With HISS, we obtain for HfS (space group #109) a calculated lowest direct bandgap of 0.583 eV.
With HISS, we obtain for the (010) surface of lithium azide (LiN3) (space group C2/m) (9.9 Å film) a calculated lowest direct bandgap of 5.797 eV.
With HSE06+D3, we obtain for an atomically thin sheet of ordered GaTe$_{0.5}$Se$_{0.5}$ (space group #62) (1L) a calculated lowest direct bandgap of 2.418 eV. When GaTe0.5Se0.5 (alloy, monoclinic, C2/m) is measured, the band gap is 1.8 eV (nanostructure, photoluminescence).
With HSE, we obtain for a (001)-oriented surface of pyrite-type SnN$_{2}$ (7.6 Å thick film) a calculated lowest direct bandgap of 1.542 eV.
Calculations on GaAl$_{2}$P$_{3}$ (space group #20) with HISS yield a calculated lowest direct bandgap of 2.611 eV.
Calculations on a (11$\bar{2}$0)-oriented surface of KZrTe$_{2}$ (space group #160) (8.1 Å thick film) with HISS+SOC (remark: doubtful) yield a calculated lowest direct bandgap of 0.477 eV.
With HISS, we obtain for ordered Mg$_{0.2}$Cd$_{0.8}$Se$_{0.4}$Te$_{0.6}$ (space group #8) a calculated lowest direct bandgap of 1.937 eV and a harmonic mean of the directional hole effective masses of 0.330 m_0.
With LDA, we obtain for a sheet of Ge2Si10H3 (with F for the outermost H) a calculated lowest direct bandgap of 0.895 eV.
With HISS+SOC, we obtain for a (100)-oriented surface of ordered LaP$_{0.8}$As$_{0.2}$ (space group #71) (8.5 Å thick film) a calculated lowest direct bandgap of 0.794 eV.
With r²SCAN+D3(BJ)-ATM, we obtain for a (110)-oriented surface of Sr$_{2}$ZnPAs (space group #36) (12.2 Å thick film) a calculated lowest direct bandgap of 1.024 eV.
With HSE, we obtain for the (11-20) surface of Li2Ba2PSb (space group P-6m2) (4.7 Å film) a calculated lowest direct bandgap of 1.204 eV.
With HSE, we obtain for Mg2HfO4 (space group C2/m) a calculated lowest direct bandgap of 5.485 eV.
With mBEEF, we obtain for Ag$_{2}$Zn$_{2}$TeO$_{6}$ (space group #12) a calculated lowest direct bandgap of 1.220 eV.
Calculations on a (100)-oriented surface of Li$_{2}$AcBS$_{4}$ (space group #121) (6.3 Å thick film) with HSE yield a calculated lowest direct bandgap of 2.905 eV.
With r²SCAN, we obtain for rock-salt CdO (remark: doubtful: the gap is so narrow that the bands may be crossed or inverted) a calculated lowest direct bandgap of 1.328 eV. In the lab, it shows a smallest direct gap of 2.22 eV (polycrystal, optical, degenerate n-type, annealed at 800 C, Burstein shifted, photocurrent spectroscopy).
Calculations on a (010)-oriented surface of Na$_{3}$Sr$_{2}$CaSb$_{2}$Bi (space group #38) (13.9 Å thick film) with HISS yield a calculated lowest direct bandgap of 0.933 eV.